Simulation summary

C14H22CuN4 in P-1, under 0.5 GPa
functional: r2SCAN+D3(BJ)-ATM
remark: doubtful: the cell isn't fully relaxed
volume: 7.9 Å^3/atom
experimental value: C14H22CuN4 (P-1) at ambient pressure: volume 8.91 Å³/atom (173 K, diffraction)

hexagonal GaP, under 4 GPa
functional: LDA
volume: 19.3 Å^3/atom
experimental value: GaP (F-43m) at ambient pressure: volume 20.24 Å³/atom (diffraction)